{"compound": "AlKO4Si", "space_group": "I-4, tetragonal", "system": "-1.5% biaxial strain in the (001) plane", "method": "r²SCAN", "mean atomic volume [Å^3/atom]": 15.1, "experimental value": "unstrained AlKO4Si (P63): volume = 14.32 Å³/atom (diffraction)"}
{"compound": "As3B5In3N5", "space_group": "P3m1, trigonal", "method": "rev-vdW-DF2", "mean atomic volume [Å^3/atom]": 13.0}
{"compound": "MnO6RaTe", "space_group": "P312, trigonal", "system": "at 4 GPa", "method": "SCAN", "mean atomic volume [Å^3/atom]": 14.5}
{"compound": "Ag2Hg2S4Ti", "space_group": "I-42m, tetragonal", "method": "r²SCAN", "mean atomic volume [Å^3/atom]": 22.8}
{"compound": "cubic BaTiO3", "space_group": "Pm-3m", "method": "r²SCAN", "mean atomic volume [Å^3/atom]": 12.7, "experimental value": "volume = 12.86 Å³/atom (diffraction)"}
{"compound": "AlCo2Cu5", "space_group": "C2/m", "method": "GGA-PBEsol", "mean atomic volume [Å^3/atom]": 11.3}
{"compound": "AgMg5", "space_group": "I4/mcm, tetragonal", "method": "HSE", "mean atomic volume [Å^3/atom]": 22.8}
{"compound": "O6PbSn2Sr", "space_group": "I-42m, tetragonal", "system": "+3% biaxial strain in the (100) plane", "method": "GGA-PBEsol", "mean atomic volume [Å^3/atom]": 13.8}
{"compound": "PtSe8Sn2Zr", "space_group": "P2/m, monoclinic", "method": "BEEF-vdW", "mean atomic volume [Å^3/atom]": 28.5}
{"compound": "V3Co", "space_group": "Pm-3n", "system": "+1% uniaxial strain along [110]", "method": "HSE03", "mean atomic volume [Å^3/atom]": 12.2}
{"compound": "CuInSSe", "space_group": "P-4, tetragonal", "method": "r²SCAN", "mean atomic volume [Å^3/atom]": 22.8}
{"compound": "TiNbMo14", "space_group": "Cmmm", "system": "-1.5% uniaxial strain along [001]", "method": "PET-MAD-S 1.6 (machine-learned potential)", "mean atomic volume [Å^3/atom]": 15.8}
{"compound": "PuRh2Si2", "space_group": "I4/mmm, tetragonal", "system": "+3% biaxial strain in the (100) plane", "method": "r²SCAN", "remark": "not the ground state", "mean atomic volume [Å^3/atom]": 17.1}
{"compound": "C2N2Te3", "space_group": "Pnma, orthorhombic", "system": "at 2 GPa", "method": "rVV10", "mean atomic volume [Å^3/atom]": 23.1}
{"compound": "MnCoPd2Ni8", "space_group": "I4mm", "method": "GGA-PBEsol", "mean atomic volume [Å^3/atom]": 11.3}
{"compound": "Nb3Ir", "space_group": "Pm-3n", "system": "-1.2% biaxial strain in the (111) plane", "method": "MACE-MPA-0 (machine-learned potential)", "mean atomic volume [Å^3/atom]": 17.2, "experimental value": "unstrained Nb3Ir (Pm-3n): volume = 16.89 Å³/atom (diffraction)"}